Calculated properties

In2Al3N5 in No. 4
functional: r2SCAN meta-GGA
volume: 12.2 Å³ per atom

Mn4Al9 in No. 194
functional: r2SCAN meta-GGA
density: 4.02 g/cm³
cohesive energy: 3.66 eV/atom
states at Fermi level: 0.46 per eV per atom

CuSiO3 in No. 15
functional: r2SCAN+U
volume: 10.3 Å³ per atom
experimental value: CuSiO3 (R-3): volume = 15.50 Å³/atom (diffraction)

ScMnInBi3 in No. 156
functional: r2SCAN+rVV10
volume: 27.1 Å³ per atom

BaN2 in No. 139
functional: r2SCAN meta-GGA
largest atomic moment: 0.24 μB
magnetisation: 0.00 T
size of the spin polarisation at Fermi level: 0.00 %
lead of parallel spins over the best other order: -57.9 meV per magnetic atom

ScNiAs in No. 216, type: ZrBeSi
functional: the RPA on a second structure type (on r2SCAN's orbitals)
relative energy of the ZrBeSi-type form by the RPA: 63 meV per atom
absolute RPA energy difference from the ZrBeSi-type form: 63 meV per atom

MgTiNb2 in Ibam
functional: r2SCAN meta-GGA
computed band gap: 0.00 eV

Mg3B2N4 in No. 82
functional: r2SCAN meta-GGA
volume: 12.8 Å³ per atom

LaNbO3 in No. 1
functional: r2SCAN meta-GGA
volume: 14.3 Å³ per atom

Mg4SnO5 in No. 63
functional: r2SCAN+rVV10
net moment: 0.00 μB per atom

Y2NbS5 in No. 2
functional: r2SCAN+rVV10
net moment: 0.00 μB per atom

Fe2Co3Sn in No. 129
functional: r2SCAN meta-GGA
largest atomic moment: 3.19 μB
magnetisation: 1.68 T
size of the spin polarisation at Fermi level: 96 %
lead of parallel spins over the best other order: 139 meV per magnetic atom

ScFe3Co2 in No. 191
functional: r2SCAN meta-GGA
energy of formation: -0.09 eV per atom

Ge3N4(0001) surface in No. 166
functional: r2SCAN meta-GGA
ionization potential: 7.02 eV

SrZnSn in P63/mmc
functional: r2SCAN meta-GGA
shear modulus: 34 GPa
Young's modulus: 80 GPa

Cr3Ir4MoO20 in No. 1
functional: r2SCAN meta-GGA
energy of formation: -1.32 eV per atom

RaBiO3 in No. 148
functional: AFQMC on cohesion (against r2SCAN)
correction by AFQMC to the cohesive energy: 0.05 eV per atom

ThMnCoSn2 in No. 129
functional: r2SCAN meta-GGA
density: 9.18 g/cm³
energy above competing phases: 113 meV/atom
cohesive energy: 4.37 eV/atom
states at Fermi level: 0.52 per eV per atom

Y2Al in P63/mmc
functional: the learned potential PET-MAD, at its own relaxed structure and not DFT's
volume in a learned potential, at its own relaxed structure: 26.02 Å³ per atom
formation energy in a learned potential, at its own relaxed structures: -0.345 eV per atom
energy above rivals in a learned potential, at its own relaxed structures: 10 meV per atom

BaSrCu2S3 in No. 15
functional: r2SCAN meta-GGA
computed band gap: 1.64 eV

LiBC2O6 in No. 5
functional: an optimally tuned hybrid
computed band gap: 10.47 eV

ZnSeI4 in I-4
functional: r2SCAN meta-GGA
density: 4.70 g/cm³
cohesive energy: 1.77 eV/atom

Ag3BiFe4O12 in No. 204
functional: r2SCAN meta-GGA
density: 7.26 g/cm³
energy above competing phases: 25 meV/atom
cohesive energy: 4.23 eV/atom

TiCoZnSb2 in No. 139
functional: r2SCAN+rVV10
energy of formation: -0.16 eV per atom

In2Ge3N4 in No. 166
functional: r2SCAN meta-GGA
energy of formation: 0.12 eV per atom

NaCl-type ZrS
functional: r2SCAN+rVV10
density: 5.79 g/cm³
cohesive energy: 6.14 eV/atom
states at Fermi level: 0.648 per eV per atom

Mo3CoP4 in No. 31
functional: r2SCAN+rVV10
energy of formation: -0.67 eV per atom

Zr5Ge3 in No. 140
functional: r2SCAN meta-GGA
net moment: 0.00 μB per atom

NaCa2CuS3 in No. 160
functional: HSE06 hybrid DFT
computed least direct gap: 2.52 eV

BaAu in Fm-3m
functional: r2SCAN meta-GGA
energy of formation: -0.76 eV per atom

Fe3TaSe5 in No. 11
functional: r2SCAN+rVV10
density: 6.44 g/cm³
energy above competing phases: 25 meV/atom
cohesive energy: 4.61 eV/atom
states at Fermi level: 0.16 per eV per atom

LiAl2H7(111) surface in No. 15
functional: r2SCAN meta-GGA
surface energy: 0.52 J/m²